First-principles data

Within r2SCAN, O5 Pd2 Y2 (P4₂/m) is found to have an elastic constant (C11) of 230 GPa, an elastic constant (C12) of 109 GPa, an elastic constant (C13) of 105 GPa, an elastic constant (C33) of 343 GPa, an elastic constant (C44) of 31.2 GPa and an elastic constant (C66) of 75.0 GPa.

HfZr2Ir (I-42m) was studied in r2SCAN, where its plasma frequency equals 1.96 eV, its rms Fermi velocity equals 1.75 ×10⁵ m/s, its resistivity times mean free path equals 24.3 ×10⁻¹⁶ Ω m², its lowest plasma frequency equals 1.85 eV, its highest plasma frequency equals 2.16 eV and its resistivity times mean free path along best axis equals 20.5 ×10⁻¹⁶ Ω m².

Within r2SCAN, Co1 Fe3 Nb2 (R3̄m) (remark: metallic, and in good metals electrons carry most of the heat) is found to have a bulk over shear modulus of 1.95, a longitudinal sound speed of 5.97 km/s, a transverse sound speed of 3.30 km/s, a mean sound speed of 3.67 km/s, a Debye temperature of 458 K and a minimum lattice thermal conductivity of 1.2 W/(m K).

P2 Pd1 Sn4 (P2/m) was studied in r²SCAN+rVV10, where its elastic constant (C11) equals 130 GPa, its elastic constant (C12) equals 36.7 GPa, its elastic constant (C13) equals 43.7 GPa, its elastic constant (C22) equals 105 GPa, its elastic constant (C23) equals 62.9 GPa and its elastic constant (C33) equals 116 GPa.

ordered In₀.₃₇₅Ga₀.₆₂₅ (P4/mmm) was studied in r2SCAN, where its resistivity times mean free path along worst axis equals 8.53 ×10⁻¹⁶ Ω m².

Within r2SCAN, Ni3SiB (C2/m) is found to have a reflectance (450 nm) of 47 %, a reflectance (550 nm) of 52 %, a reflectance (633 nm) of 55 % and a reflectance (650 nm) of 56 %.

Ba1 Co1 H6 Li1 (P312) was studied in r2SCAN, where its hole mass (in the ab plane) equals 42 m_e and its hole mass (along c) equals 5.8 m_e.

Within r2SCAN, ordered Zr₀.₅Ti₀.₅Sb₀.₅As₀.₅ (P6₃mc) is found to have an absorption of a small sphere in water (400 to 700 nm) of 13 μm²/μm³ and an absorption of a small sphere in water (700 to 1350 nm) of 5.6 μm²/μm³.

Within r2SCAN, Zn6InGa8 (R-3) is found to have a formation energy of 0.09 eV/atom.

Ba1 S4 Sb2 (Cmcm) was studied in r²SCAN+rVV10, where its electron mass (along a) equals 0.19 m_e, its electron mass (along b) equals 0.28 m_e and its electron mass (along c) equals 1.4 m_e.

Within r2SCAN, Au6 Hf2 Mg1 (C2/m) is found to have a states at the Fermi level of 0.31 per eV per atom.

Within r2SCAN, Co4 Hf5 Zn1 (P4/mmm) is found to have a states at the Fermi level of 0.40 per eV per atom.

Ag1 Ba1 F1 Te1 (P4/nmm) was studied in r²SCAN+rVV10, where its bulk over shear modulus equals 2.67, its longitudinal sound speed equals 3.33 km/s, its transverse sound speed equals 1.66 km/s, its mean sound speed equals 1.87 km/s, its Debye temperature equals 191 K and its minimum lattice thermal conductivity equals 0.44 W/(m K).

Ag3 La1 (P6₃/mmc) was studied in r2SCAN, where its interband ε2 (3 eV) equals 4.7 and its interband ε2 (5 eV) equals 8.8.

Within r2SCAN, Ag1 F6 Pd1 Pt1 (P4₂nm) is found to have an electrons per atom (filled shells, Ag 4d) of 9.9, a band centre from the valence band top (filled shells, Ag 4d) of -2.11 eV, an electrons per atom (filled shells, Pd 4d) of 8.8, a band centre from the valence band top (filled shells, Pd 4d) of -1.57 eV, an electrons per atom (filled shells, Pt 5d) of 7.6 and a band centre from the valence band top (filled shells, Pt 5d) of -4.61 eV.

Within r²SCAN+rVV10, moschelite (HgI) (I4/mmm) is found to have an electron density of states mass of 0.61 m_e, an effective density of conduction states at 300 K of 1.2e+19 per cm³, a distance to the next conduction band of 3.31 eV, a hole mass of 0.66 m_e, a hole density of states mass of 2.6 m_e and an effective density of valence states at 300 K of 1e+20 per cm³.

Within r2SCAN, C1 Se2 Te1 Y4 (P2/m) is found to have a permittivity at 633 nm (ε1) of 5.9 and a permittivity at 633 nm (ε2) of 5.0.

Within HSE06, RbLi3U4S12 (Im-3) is found to have a calculated band gap of 2.21 eV.

La2 O6 W1 (P2₁/c) was studied in r²SCAN shifted to the HSE06 gap, where its refractive index at 589 nm (at 4° from c) equals 2.08, its refractive index at 589 nm (nearly perpendicular to the bc plane) equals 2.12 and its refractive index at 589 nm (along b) equals 2.15.

Ga3 N3 O1 Zn1 (P1) was studied in r2SCAN, where its electrons per atom (filled shells, Zn 3d) equals 9.9, its band centre from the valence band top (filled shells, Zn 3d) equals -5.27 eV, its electrons per atom (filled shells, Ga 4s) equals 0.7, its band centre from the valence band top (filled shells, Ga 4s) equals -7.31 eV, its electrons per atom (filled shells, Ga 4p) equals 0.9 and its band centre from the valence band top (filled shells, Ga 4p) equals -3.61 eV.

Within r²SCAN+U shifted to the HSE06 gap, lanthanum chromite (LaCrO₃) (Imma) is found to have a refractive index at 589 nm (along a) of 2.21, a refractive index at 589 nm (along b) of 2.20 and a refractive index at 589 nm (along c) of 2.24.

Cs2 F12 Na1 Rh3 (R3̄m) was studied in r²SCAN shifted to the HSE06 gap, where its refractive index at long wavelengths equals 1.67, its electronic permittivity equals 2.80, its refractive index at 589 nm equals 1.72, its birefringence at long wavelengths equals 0.058, its birefringence at 589 nm equals 0.089 and its Abbe number equals 19.

Within r²SCAN+rVV10, Ag1 I5 Rb4 (I4) is found to have a calculated band gap of 3.27 eV.

C₁₄H₁₄MnN₁₀ (P1̄) was studied in r²SCAN+rVV10, where its electron mass (at 25° from [110]) equals 5.8 m_e, its electron mass (at 5° from c) equals 23 m_e and its electron mass (at 9° from [1−10]) equals 44 m_e.

Ag1 Ca1 Cl6 Mn1 (P3̄1c) was studied in HSE06, where its sizes of the largest moments within atomic spheres (Mn) equals 4.18 μB and its sizes of the largest moments within atomic spheres (Ag) equals 0.17 μB.

alpha-aluminum sulfide was studied in r²SCAN shifted to the HSE06 gap, where its onset of direct absorption at 1 per μm equals 4.56 eV, its calculated onset above band gap equals 0.46 eV, its onset of direct absorption at 10 per μm equals 5.19 eV, its direct absorption at 589 nm equals 0.00 per μm and its efficiency of an ideal solar cell 0.5 μm thick by direct absorption equals 0.0 %.

As2 Ba3 Bi1 Na3 (P6̄2m) was studied in r²SCAN+rVV10, where its mean electron effective mass equals 0.35 m_e.

Ir1 Nb3 S8 (C2/m) was studied in r²SCAN+rVV10, where its wavelength (dip in reflectance) equals 460 nm and its reflectance (dip in reflectance) equals 27 %.

Within r2SCAN, Ag3 Ba3 Zn8 (Immm) is found to have a nearest neighbours (Zn–Zn) of 2.53 Å, a nearest neighbours (Ag–Zn) of 2.60 Å, a nearest neighbours (Ba–Ag) of 3.31 Å and a nearest neighbours (Ba–Zn) of 3.43 Å.

Within r2SCAN, Al4 Ca1 Y5 (P4/mmm) is found to have a volume of 26.3 Å³/atom.

B1 F4 H3 O1 (P1̄) was studied in r²SCAN+rVV10, where its electrons per atom (filled shells, H 1s) equals 0.4, its band centre from the valence band top (filled shells, H 1s) equals -6.78 eV, its electrons per atom (filled shells, B 2p) equals 0.8, its band centre from the valence band top (filled shells, B 2p) equals -4.03 eV, its electrons per atom (filled shells, O 2p) equals 4.9 and its band centre from the valence band top (filled shells, O 2p) equals -4.35 eV.

Experimentally, PbO (P4/nmm) has a smallest direct gap of 2.84 eV (300 K, optical absorption). Experimentally, PbO (phase not stated) has a band gap of 2.8 eV. Within r²SCAN+rVV10, lead(II) oxide (PbO) (Pnma) is found to have a calculated least direct gap of 2.29 eV and a calculated band gap with spin-orbit coupling of 1.93 eV.